PBE0 gives C(N) in B1 aluminum nitride (1 in 16) a calculated widest DOS gap near the Fermi level E_F of 5.111 eV, a calculated energy of the lowest unoccupied state relative to the highest occupied state of 0.000 eV, a total spin moment m_s of the cell of 1 μB and a largest local spin magnetic moment μ_spin of 0.203 μB. Experiment gives undoped AlN (hexagonal) a band gap of 6.2 eV (300 K, direct).
DFT (PBEsol) predicts that RhPt in P4/mmm has a mean atomic volume of 14.2 Å³/atom.
LAK predicts that the (11-20) facet of Y2ScAlO6 in No. 187 (3.5 Å film) has a calculated band-gap energy of 3.94 eV.
PBE0@PBE predicts that BiSb3Se3Te3 in No. 8 (remark: doubtful: the step to a band edge, which was taken from another method's bands, may not hold here) has a calculated smallest valence-to-conduction band gap at the same k-point of 0.438 eV.
PBE+D3(BJ) gives ordered Hf0.5Zr0.5SeTe in No. 6 a mean atomic volume of 26.5 Å³/atom.
MACE-MPA-0+D3(BJ) (machine-learned potential) gives Vac(Se)^{0} (site 2 of 2) in SnSSe in No. 156 (24-atom cell, from the pure elements) a defect formation enthalpy ΔH_f of 1.38 eV.
HSE06@PBE gives SrZrO2 in No. 160 a calculated band-gap energy of 0.94 eV.
DFT (PBEsol) gives Pd2Si (palladium silicide) in No. 189 a unit-cell parameter a of 6.480 Å, a unit-cell edge length c of 3.432 Å, a ρ of 9.616 g/cc, an average nearest-neighbor distance of 2.459 Å and a smallest interatomic separation of 2.411 Å. As measured, Pd2Si (P-62m) has a = 6.528, c = 3.437 Å (Fe2P type (C22), Si-rich limit) and a density of 9.6 g/cm³.
DFT (r2SCAN) predicts that the (100) facet of tetragonal zirconium oxysulfide in No. 129 (9.0 Å film) has an electron affinity χ of 4.24 eV.
WC gives Nb(Hf) in ordered Hf0.2Zr0.8O2 in No. 87 (1 in 4) (remark: doubtful: it includes the strain energy of another functional's geometry) a substitutional energy of 3.62 eV.
PET-MAD-S 1.6 (machine-learned potential) predicts that ordered Mg0.75Zn0.25SiN2 in No. 1 has an E_f of -1.30 eV/atom.
DFT (PBEsol) predicts that the (010) facet of TaTiSi2 in No. 65 (11.4 Å film) (remark: doubtful: it includes the strain energy of another functional's geometry) has a surface formation energy of 1.53 J/m^2.
DFT (PBEsol) predicts that the (010) facet of In2GaAs2Sb in No. 44 (19.3 Å film) has an electron affinity χ of 4.24 eV.
DFT-LDA gives the (100) facet of CoNiSi4 in No. 129 (5.6 Å film) a DOS near E_F (about ±0.2 eV) of 0.451 states/eV per atom.
DFT (r2SCAN) predicts that the (10-10) surface of KBiS2 in R-3m (4.8 Å film) has a surface formation energy of 0.40 J/m^2.
DFT (PBE) gives N substituting for C in HfC in I4/mmm (under -0.8% of biaxial strain in the (001) plane, 1 in 16) a unit-cell parameter a of 3.260 Å, a unit-cell edge length c of 4.655 Å, an avg. dopant–NN distance (6 neighbors) of 2.319 Å and a relative change in volume per atom of -0.173 %.
DFT (PBE) predicts that the (11-20) facet of ordered Sn0.5Ge0.25Si0.25 in No. 160 (4.3 Å film, hydrogen-capped) has a slab thickness between the outermost non-H nuclei of 2.150 Å and a d_min (non-H atoms only) of 2.597 Å.
PBE+D3(BJ) predicts that the (010) facet of ordered Ga0.5Al0.5N in No. 26 (5.4 Å film) (remark: doubtful: it includes the strain energy of another functional's geometry) has a surface formation energy of 1.95 J/m^2.
DFT (PBE) gives a neutral Zr-on-Hf antisite (site 2 of 2) in Hf3ZrO8 in Amm2 (24-atom cell) an average outward relaxation of the first-neighbor shell around the defect of 0.017 Å and a largest atomic shift in the host crystal of 0.017 Å.
DFT (PBEsol) predicts that the (11-20) surface of Al2CS in R-3m (9.6 Å film) (remark: doubtful: it includes the strain energy of another functional's geometry) has a surface formation energy of 1.68 J/m^2.
PBEsol+D3(BJ) gives a freestanding sheet of Sb2Se3 (antimony selenide) in No. 62 (3 layers) an electron affinity χ of 4.32 eV. When Sb2Se3 (Pnma) is measured, the electron affinity is 4.15 eV.
PBE+D3(BJ) predicts that the (11-20) surface of LiCl in P63mc (5.9 Å film) has an electron affinity χ of 1.66 eV.
r2SCAN+D3(BJ) gives beta-bismuth monoiodide a unit-cell parameter a of 14.84 Å, a unit-cell parameter b of 4.374 Å, a unit-cell edge length c of 10.62 Å, a ρ of 6.820 g/cc, an average nearest-neighbor distance of 3.080 Å and a conventional unit cell angle β of 108.4 degrees. When BiI (C2/m) is measured, a = 14.251, b = 4.43, c = 19.976 Å (single crystal, 300 K, single-crystal X-ray diffraction, on the paper's own axes).
DFT (PBEsol) predicts that Ge(Sn)^{0} in Sn2Si5Ge7 in No. 44 (28-atom cell, from the pure elements) has a defect formation enthalpy ΔH_f of -0.16 eV.